Calculated properties

Cu2Sb-type dimanganese antimonide, -1.5% uniaxial strain along [001]
functional: PET-OMat-S (machine-learned potential)
volume per atom: 16.6 Å3/atom
measured: unstrained Mn2Sb (P4/nmm): volume = 18.17 Å³/atom (diffraction)

MoReTe4 [No. 12], +1.2% uniaxial strain along [010]
functional: rev-vdW-DF2
volume per atom: 25.4 Å3/atom

GaAl4P5 [No. 44], at 0.5 GPa
functional: DFT (PBE)
volume per atom: 20.8 Å3/atom

C49 zirconium disilicide, +2.4% biaxial strain in the (001) plane
functional: PET-OMAD-S (machine-learned potential)
volume per atom: 16.8 Å3/atom
measured: unstrained ZrSi2 (Cmcm): volume = 16.79 Å³/atom (diffraction)

Li5BiO [No. 216]
functional: PET-OMat-S (machine-learned potential)
volume per atom: 17.7 Å3/atom

B2 MnPd [Pm-3m]
functional: DFT (PBE)
remark: not the ground state
volume per atom: 15.2 Å3/atom
measured: volume = 15.63 Å³/atom (diffraction)

KCa4AsO3 [No. 187], -1% biaxial strain in the (10-10) plane
functional: MACE-MPA-0 (machine-learned potential)
volume per atom: 23.9 Å3/atom

copper
functional: DFT (PBEsol)
volume per atom: 11.3 Å3/atom
measured: volume = 11.60 Å³/atom (diffraction)

TmGdCo12P7 [No. 174]
functional: PBE+U
volume per atom: 12.0 Å3/atom

In2Ga3AlAs6 [No. 8], +1.5% biaxial strain in the (001) plane
functional: DFT (r2SCAN)
volume per atom: 25.1 Å3/atom

Sr2ZrTiO6 [Amm2]
functional: WC
volume per atom: 13.0 Å3/atom

Sr2BiTaO6 [No. 123], at 6 GPa
functional: SevenNet-l3i5 (machine-learned potential)
volume per atom: 14.9 Å3/atom